{"compound": "Na2RbSe4Ta", "space_group": "I-42m", "system": "pressurized to 4 GPa", "method": "PET-OMat-S (machine-learned potential)", "cell volume per atom [Å^3/atom]": 27.9}
{"compound": "CsHO", "space_group": "Cmc21", "method": "DFT (PBEsol)", "unit-cell parameter a [Å]": 4.301, "b-axis length [Å]": 11.12, "c-axis lattice parameter [Å]": 4.389, "mass density [g/cc]": 4.744, "average nearest-neighbor distance [Å]": 1.632, "mean nearest-neighbour (NN) distance of cesium for a coordination number of 11 [Å]": 3.080}
{"compound": "Cs2Mg2S4Sr", "space_group": "C2/m", "system": "-0.8% biaxial strain parallel to (001)", "method": "DD-PBE0", "calculated lowest direct bandgap [eV]": 4.648}
{"compound": "epsilon-NTa", "space_group": "P-62m", "system": "pressurized to 6 GPa", "method": "r2SCAN+SOC", "electronic DOS in a window of about ±0.2 eV centered on the Fermi energy [states/eV per atom]": 0.085}
{"compound": "GaLaPt2Ti", "space_group": "I-4m2", "method": "optB86b-vdW", "cell volume per atom [Å^3/atom]": 19.8}
{"compound": "alpha-Ti", "space_group": "P63/mmc", "method": "DFT (PBEsol)", "cell volume per atom [Å^3/atom]": 16.7, "experiment": "volume = 17.66 Å³/atom (diffraction)"}
{"compound": "Ca4Se5Sr2Te", "space_group": "C2", "method": "HSE06 hybrid DFT", "remark": "without LO-TO splitting", "highest-frequency Γ mode without LO–TO splitting [cm^-1]": 227}
{"compound": "MgScCu2", "space_group": "P63/mmc", "method": "DFT (PBEsol)", "cell volume per atom [Å^3/atom]": 16.2}
{"compound": "CrRh4", "space_group": "I4/m", "system": "+1% uniaxial strain parallel to [100]", "method": "r2SCAN meta-GGA", "cell volume per atom [Å^3/atom]": 13.7}
{"compound": "Au2CaGe2Y", "space_group": "P-3m1", "method": "HSEsol", "cell volume per atom [Å^3/atom]": 21.0}
{"compound": "HfO8TiZr2", "space_group": "Cmm2", "method": "DFT (PBEsol)", "remark": "without LO-TO splitting", "highest-frequency Γ mode without LO–TO splitting [cm^-1]": 782}
{"compound": "GaAl2P2As", "space_group": "I-4m2", "system": "+3% uniaxial strain along [110]", "method": "r2SCAN meta-GGA", "mean transverse strain ε_trans [%]": -0.906}
{"compound": "HNa2RbTe", "space_group": "P4/mmm", "method": "HSE06 hybrid DFT", "calculated band gap [eV]": 2.60}
{"compound": "O4PbSr3", "space_group": "I4mm", "method": "SCAN", "remark": "doubtful: it includes the strain energy of another functional's geometry", "mixing energy relative to PbO and SrO in the P4/nmm structure [meV per atom]": -15.33}
{"compound": "Cs2VF4", "space_group": "I4/mmm", "method": "DFT (PBEsol)", "net magnetization [μ_B/atom]": 0.00}
{"compound": "Ge2MgO4Sn", "space_group": "I4mm", "method": "r2SCAN+rVV10", "remark": "doubtful: the cell and its end members may not have kept one structure", "mixing energy relative to MgSn3O4 and MgGe3O4 in the I4mm structure [meV per atom]": 15.93}
{"compound": "Mo3Ru", "space_group": "P2/m", "system": "keeping the Mo3Ag lattice", "method": "optB88-vdW", "electronic DOS in a window of about ±0.2 eV centered on the Fermi energy [states/eV per atom]": 1.215, "average band velocity magnitude at EF [10⁵ m/s]": 3.749}
{"compound": "ScNbMoGa", "space_group": "P4mm", "method": "PET-OMat-S (machine-learned potential)", "lowest zone-centre optic mode frequency (negative when imaginary) [cm^-1]": 125.5}
{"compound": "Al4As2NP", "space_group": "Amm2", "system": "keeping the Ga4NPAs2 lattice", "method": "PET-MAD-S 1.6 (machine-learned potential)", "remark": "without LO-TO splitting", "highest-frequency Γ mode without LO–TO splitting [cm^-1]": 541}
{"compound": "CuTaGe", "space_group": "I4/mmm", "method": "HSE06 hybrid DFT", "formation enthalpy [eV per atom]": -0.25}
{"compound": "Cs3KTe2", "space_group": "P-4m2", "method": "vdW-DF", "formation enthalpy [eV per atom]": -1.23}
{"compound": "NaIr2", "space_group": "Fd-3m", "system": "on the lattice of NaPt2", "method": "WC", "electronic DOS in a window of about ±0.2 eV centered on the Fermi energy [states/eV per atom]": 1.904}
{"compound": "GeNb5", "space_group": "Cmmm", "method": "SCAN+rVV10", "electronic DOS in a window of about ±0.2 eV centered on the Fermi energy [states/eV per atom]": 0.758}
{"compound": "In2Pd", "space_group": "R-3m", "system": "keeping the AgIn2 lattice", "method": "DFT-LDA", "electronic DOS in a window of about ±0.2 eV centered on the Fermi energy [states/eV per atom]": 0.430, "average band velocity magnitude at EF [10⁵ m/s]": 8.508}
{"compound": "Ca3SrZn2", "space_group": "P4mm", "method": "DFT (PBEsol)", "lowest zone-centre optic mode frequency (negative when imaginary) [cm^-1]": 47.25, "basal-plane resistivity due to electron-phonon scattering at 300 K [uOhm cm]": 21.83, "c-axis electron-phonon resistivity at 300 K [uOhm cm]": 21.77, "total EPC strength λ": 0.248, "mean free path of electrons at 300 K [nm]": 9.086}
{"compound": "orthorhombic NiGe", "space_group": "Pnma", "method": "r2SCAN meta-GGA", "remark": "without LO-TO splitting", "highest-frequency Γ mode without LO–TO splitting [cm^-1]": 279}
{"compound": "Co3N", "space_group": "P6322", "method": "rMS-RPBEl", "electronic DOS in a window of about ±0.2 eV centered on the Fermi energy [states/eV per atom]": 0.770, "spin polarization ratio near the Fermi energy [%]": -45.94, "largest local magnetic moment (spin contribution) [μ_B]": 1.139}
{"compound": "V2Ga", "space_group": "I4/mmm", "method": "DFT (PBEsol)", "cell volume per atom [Å^3/atom]": 13.5}
{"compound": "monoclinic Cu2GeS3", "system": "-0.8% uniaxial strain parallel to [001]", "method": "HSE06 hybrid DFT", "calculated lowest direct bandgap [eV]": 1.277, "experiment": "unstrained Cu2GeS3 (Cc): band gap = 1.59 eV (exciton photoluminescence)"}
{"compound": "Ga3In2SiY6", "space_group": "I4mm", "method": "SevenNet-l3i5 (machine-learned potential)", "B0 [GPa]": 65}
{"compound": "HgTe5Zn4", "space_group": "R3m", "system": "-1.5% uniaxial strain parallel to [1-100]", "method": "vdW-DF-C09", "calculated band gap [eV]": 0.57}
{"compound": "CdNaRbS4Sn", "space_group": "I-4", "method": "MS0", "hole eff. mass (directional harmonic avg.) [m₀]": 1.178}